{"formula": "In4AlGaN6", "sg": "Cm", "xc": "PBE", "mean distance from Al to its 4 nearest neighbours [Å]": 1.948, "mean distance from Ga to its 4 nearest neighbours [Å]": 1.995}
{"formula": "monoclinic Ga5N2Sb3", "sg": "C2", "xc": "MACE-MPA-0 (machine-learned potential)", "elastic Debye temperature [K]": 229.6}
{"formula": "tetragonal barium molybdenum sulfide BaMoS4(001) slab", "sg": "I4_1/a", "case": "film 8.1 angstroms in thickness", "xc": "HSE06@PBE", "calculated smallest direct gap [eV]": 2.397}
{"formula": "Cd2ZnS2Se", "sg": "Imm2", "case": "(010) surface, 8.3 Å film", "xc": "PBE", "mean distance to the nearest neighbour [Å]": 2.453, "distance between the film's outermost nuclei [Å]": 6.710, "shortest distance between two atoms [Å]": 2.337}
{"formula": "β-molybdenum ditelluride", "case": "atomically thin sheet, 1 monolayer", "xc": "PBE+D3(BJ)", "mean distance to the nearest neighbour [Å]": 2.731, "height between the outermost atoms [Å]": 4.141, "lattice constant a [Å]": 3.371, "lattice constant b [Å]": 6.353}
{"formula": "cubic gallium antimonide", "xc": "r²SCAN", "volume [Å³ per atom]": 28.8}
{"formula": "cubic ordered Mg0.25Cd0.75O", "sg": "Pm-3m", "xc": "PBE+D3(BJ)", "remark": "doubtful: it includes the strain energy of another functional's geometry", "energy of mixing from MgO and CdO in the Fm-3m structure [meV/atom]": 94.53}
{"formula": "bct tin(100) slab", "sg": "I4/mmm", "case": "film 11.9 angstroms in thickness", "xc": "PBEsol", "surface energy [J/m²]": 0.58, "measured": "Sn (I41/amd): mean surface energy 0.68 J/m² (solid at melting point)"}
{"formula": "rhombohedral chromium(III) fluoride", "sg": "R-3c", "case": "neutral Cr interstitial, simulation box of 32 atoms", "xc": "PBE", "largest shift of a host atom [Å]": 0.182}
{"formula": "monoclinic GST", "sg": "Cm", "case": "Al at the Ge position (site 2 of 2), site fraction 1/8", "xc": "r²SCAN", "remark": "doubtful: it includes the strain energy of another functional's geometry", "substitution energy [eV]": -0.53}
{"formula": "tetragonal lithium hydroxide", "sg": "P4/nmm", "case": "Pb at the Li position, -1% (001) epitaxial strain, dopant fraction 1/8", "xc": "PBE", "net spin moment of the cell [μB]": 0.998, "largest spin moment on one atom [μB]": 0.849}
{"formula": "orthorhombic HfTiSiGe", "sg": "Pmmm", "xc": "LDA (VWN)", "remark": "doubtful: it includes the strain energy of another functional's geometry", "energy of mixing from Ti2SiGe and Hf2SiGe in the Pmmm structure [meV/atom]": 12.91}
{"formula": "orthorhombic ordered Sn0.5Ge0.5Se", "sg": "Cmc2_1", "xc": "PET-OMat-S (machine-learned potential)", "volume [Å³ per atom]": 26.5}
{"formula": "rhombohedral ferrous chloride", "sg": "R-3m", "case": "atomically thin sheet, number of layers: 2", "xc": "LDA", "magnetic moment [μB per atom]": 1.33}
{"formula": "cubic yttrium palladium germanide YPdGe(110) slab", "sg": "F-43m", "case": "film 6.8 angstroms in thickness", "xc": "PBE", "density of states within about 0.2 eV of the Fermi level [states/eV per atom]": 0.704}
{"formula": "tetragonal tin monophosphide(110) slab", "case": "film 5.4 angstroms in thickness", "xc": "PBEsol+D3", "remark": "doubtful", "density of states within about 0.2 eV of the Fermi level [states/eV per atom]": 0.425}
{"formula": "monoclinic iridium cobalt silicide IrCoSi2(001) slab", "sg": "P2_1", "case": "film 4.6 angstroms in thickness", "xc": "revPBE", "remark": "doubtful: it includes the strain energy of another functional's geometry", "surface energy [J/m²]": 1.52}
{"formula": "GdCuAl3", "sg": "I4mm", "case": "(100) surface, 4.1 Å film", "xc": "PBEsol", "mean distance to the nearest neighbour [Å]": 2.556, "distance between the film's outermost nuclei [Å]": 2.567, "shortest distance between two atoms [Å]": 2.409}
{"formula": "cubic sodium selenoantimonate(001) slab", "case": "film 14.8 angstroms in thickness", "xc": "revPBE+D3(BJ)", "ionization energy [eV]": 5.74}
{"formula": "defect chalcopyrite zinc aluminum selenide", "case": "neutral Zn-site vacancy, simulation box of 35 atoms", "xc": "PBEsol", "net spin moment of the cell [μB]": 1.99, "largest spin moment on one atom [μB]": 0.345}
{"formula": "monoclinic MoSeTe", "sg": "Pm", "case": "atomically thin sheet, number of layers: 2", "xc": "rSCAN", "remark": "doubtful", "electron affinity [eV]": 3.99}
{"formula": "hexagonal ordered W0.25Mo0.75Te2", "sg": "P-6m2", "case": "In at the Mo position (site 2 of 2), site fraction 1/9", "xc": "rev-vdW-DF2", "lattice constant a [Å]": 3.569, "mean distance from the doped site to its 6 nearest neighbours [Å]": 2.966, "change in volume per atom [%]": 1.949}
{"formula": "orthorhombic ordered AlP0.25As0.75", "sg": "Pmm2", "case": "Pb at the Al position (next to 4 As), doped with 6.25% lead", "xc": "LDA", "remark": "doubtful", "net spin moment of the cell [μB]": 0.012, "largest spin moment on one atom [μB]": 0.001}
{"formula": "Ta", "case": "(110) film, about 14 Å thick, with W for the outermost Ta", "xc": "PBEsol", "mean distance to the nearest neighbour [Å]": 2.718, "height between the outermost atoms [Å]": 11.20, "distance from a replaced site to the nearest atom of the rest of the film [Å]": 2.669}
{"formula": "tetragonal ordered AlAs0.5Sb0.5", "sg": "P-4m2", "xc": "PET-MAD-S 1.6 (machine-learned potential)", "volume [Å³ per atom]": 26.1}
{"formula": "orthorhombic vanadium chloride V2Cl(001) slab", "sg": "C222", "case": "film 11.5 angstroms in thickness", "xc": "r²SCAN+rVV10", "density of states within about 0.2 eV of the Fermi level [states/eV per atom]": 1.532}
{"formula": "fcc silver(111) slab", "case": "film 12.0 angstroms in thickness", "xc": "revPBE", "work function [eV]": 4.31, "measured": "work function 4.72 eV (fcc, (111) face, photoelectric measurement)"}
{"formula": "2H-tin disulfide", "sg": "P-3m1", "case": "atomically thin sheet, number of layers: 2", "xc": "PBE+D3(BJ)", "cleavage energy [J/m²]": 0.33}
{"formula": "tetragonal calcium nickel phosphide CaNi2P2(100) slab", "sg": "I4/mmm", "case": "film 7.7 angstroms in thickness", "xc": "r²SCAN", "remark": "doubtful: it includes the strain energy of another functional's geometry", "surface energy [J/m²]": 1.30}
{"formula": "B3Al2As5", "sg": "C2", "case": "(100) surface, 8.2 Å film", "xc": "HSE06@PBE", "electron affinity [eV]": 3.63}
{"formula": "monoclinic Pb3S2Se", "sg": "C2/m", "xc": "PET-MAD-S 1.6 (machine-learned potential)", "lowest optical phonon at the zone centre (negative if imaginary) [cm⁻¹]": 22.87}
{"formula": "SnGe5", "sg": "P3m1", "case": "neutral H interstitial, 24-atom cell", "xc": "PBE", "largest shift of a host atom [Å]": 0.550}